Simulation summary

DFT-HSE06 gives Ba2SrTe3 (P-3m1) a theoretical minimum direct energy gap of 2.873 eV.
DFT-r2SCAN gives LuScAs2O8 (I-4m2) a lowest zone-center optical phonon frequency (negative if imaginary) of 91.58 1/cm, an ε∞ (isotropic average) of 3.643, a zero-frequency electronic refractive index (directional average) of 1.909 and a refractive index difference ne − no of 0.137.
PET-OMat-S+D3(BJ) (machine-learned potential) predicts that t-elemental selenium has a cell volume per atom of 25.3 A^3/atom. Experimentally, it has a volume of 27.26 Å³/atom (diffraction).
DFT-PBEsol gives NbW (Cmmm) (under 7.5 GPa) an intrinsic resistivity at 300 K of 3.9 μΩ·cm.
DFT-HSE06 gives Cu2GaIn3 (P-4m2) a N(E) within ~0.2 eV of EF of 0.317 states/eV per atom.
DFT-HSE06 predicts that Sc3Co2Ga (P4/mmm) (-1.2% uniaxial strain along [001]) has a cell volume per atom of 17.2 A^3/atom.
DFT-PBEsol predicts that BaRuZnGe2 (I-4m2) has a bulk modulus B0 of 62 GPa.
PBEsol+DMFT gives MgScNi4 (F-43m) a largest lasting magnetic moment of any d shell in the paramagnetic regime of 0.099 Bohr magnetons, a largest instantaneous d-electron local moment of 0.989 Bohr magnetons and a quasiparticle mass enhancement of 1.499.